| formula | space group | case | measured | functional | remark | result |
|---|---|---|---|---|---|---|
| MgZn2O3 (11-20) | P3m1 | t_film = 9.8 Å | MgZn2O3 (alloy, P63mc): band gap = 3.99 eV (film, optical transmission) | HSEsol | - | theoretical band gap 3.1 eV |
| TaNbC2 | Pmma | point defect Sn_Nb, on 1 of 8 sublattice sites | - | RPBE | doubtful: it includes the strain energy of another functional's geometry | substitution energy E_sub 5.4 eV |